When Au₃Pb in Pm-3m, no. 221 is calculated with r2SCAN, the volume is 20.4 Å³/atom.
When K2S in Fm-3m is calculated with PBE0, the computed band gap is 4.12 eV.
Measurements on SnS2 (P-3m1) find a smallest direct gap of 2.88 eV (CdI2 type (C6), direct transition, optical absorption). We ran r²SCAN+D3(BJ) on 2H-SnS₂ in P-3m1, no. 164 and found that its computed smallest direct gap is 2.251 eV.
Measurements on ReO3 (ReO3 type, Pm-3m) at ambient pressure find a C11 of 570 GPa (single crystal, 303 K, free vibration resonance) and a C12 of 7 GPa (single crystal, 303 K, free vibration resonance). Measurements on ReO3 (cubic, Pm-3m) at ambient pressure find a shear modulus of 110.4 GPa (300 K, Hill average from single-crystal elastic constants, ultrasonic pulse). When cubic ReO₃ (at a pressure of 5 GPa) is calculated with PBEsol, the density of states within about 0.2 eV of the Fermi level is 0.211 states/eV per atom, the mean Fermi velocity is 8.952 10⁵ m/s, the shear modulus (Hill average) is 134.5 GPa, the Young's modulus (Hill average) is 348.2 GPa, the elastic constant C11 is 720.9 GPa and the elastic constant C12 is 62.79 GPa.
Experimentally, NaRhO2 (R-3m) has a band gap of 1.8 eV (298 K, UV-vis diffuse reflectance). We ran HSE06@PBE on O3-NaRhO₂ and found that its computed band gap is 3.05 eV.
When ordered Ta₀.₅Nb₀.₅ in Pm-3m, no. 221 is calculated with PBEsol, the density of states within about 0.4 eV of the Fermi level is 1.326 states/eV per atom, the highest zone-centre vibration of the computed cell is 197.7 cm⁻¹ and the energy of mixing from Nb and Ta in the Im-3m structure is -1.277 meV/atom.
We ran PBEsol on TiMo₂Al in P4/mmm, no. 123 and found that its volume is 15.4 Å³/atom.
When LaGa₂ in P6/mmm, no. 191 (with the lattice vectors of YGa₂) is calculated with PBE, the density of states within about 0.2 eV of the Fermi level is 0.601 states/eV per atom and the mean Fermi velocity is 4.351 10⁵ m/s.
When NaNS₃ in R-3c, no. 167 is calculated with PBEsol, the volume is 18.3 Å³/atom.
We ran GFN1-xTB (tight binding) on ordered In₀.₅Ga₀.₅N in R3m, no. 160 (ε_[0001] = +0.5%, uniaxial) and found that its volume is 15.0 Å³/atom.
As measured, RhY (Pm-3m) has a volume of 19.77 Å³/atom (diffraction). We ran PBEsol on B2 RhY in Pm-3m, no. 221 and found that its volume is 19.4 Å³/atom.
When CaCd2P2 in P-3m1 is calculated with PBEsol+D3(BJ), the hole mass (harmonic mean over directions) is 0.170 m_e.
We ran PBEsol on rock-salt YAs (under biaxial strain of -4.5% in the (001) plane, other dimensions fixed) and found that its phonon-limited resistivity at 300 K is 15.1 μΩ cm.
We ran LDA on CaRh₂Ge₂ in I4/mmm, no. 139 and found that its density of states within about 0.2 eV of the Fermi level is 0.312 states/eV per atom.
In the lab, K (Im-3m) at ambient pressure shows a volume of 72.23 Å³/atom (78 K, diffraction). We ran LDA on K in Im-3m (at 2 GPa) and found that its volume is 47.6 Å³/atom.
In experiments on PdCu (Pm-3m), the volume is 13.34 Å³/atom (diffraction). When beta-PdCu is calculated with EAM (force field), the volume is 13.7 Å³/atom.
When ordered Sc₀.₅In₀.₅N in P3m1, no. 156 is calculated with PBE (remark: doubtful), the hole mass (harmonic mean over directions) is 0.571 m_e.
We ran PET-OMAD-S (machine-learned potential) on MgGeN₂ in P3m1, no. 156 (+1.5% equibiaxial strain in (0001)) and found that its energy relative to the unstrained cell is 4.930 meV/atom and its mean in-plane stress, positive in tension is 4.229 GPa.
When rutile SnO2 in P42/mnm (-3% biaxial strain in the (001) plane) is calculated with r2SCAN, the energy relative to the unstrained cell is 24.32 meV/atom and the mean in-plane stress, positive in tension is -10.71 GPa.
When TiIn₂ in P4/mmm, no. 123 is calculated with LDA (remark: doubtful: it includes the strain energy of another functional's geometry), the energy of formation is -0.10 eV/atom.
We ran PBE on ordered AlP₀.₅As₀.₅ in P-4m2, no. 115 and found that its volume is 22.2 Å³/atom.
We ran r²SCAN+D4 on CaLa in P4/mmm and found that its density of states within about 0.4 eV of the Fermi level is 1.647 states/eV per atom.
We ran PBEsol on α-LiAlO₂ and found that its bulk modulus is 149 GPa.
Experimentally, unstrained BaS (NaCl type, Fm-3m) has a band gap of 3.81 eV (single crystal, 2 K, indirect, X conduction band to Gamma valence band). When rock-salt BaS in Fm-3m, no. 225 (under biaxial strain of +2% in the (001) plane, other dimensions fixed) is calculated with GW (G0W0 from PBE), the computed band gap is 3.54 eV.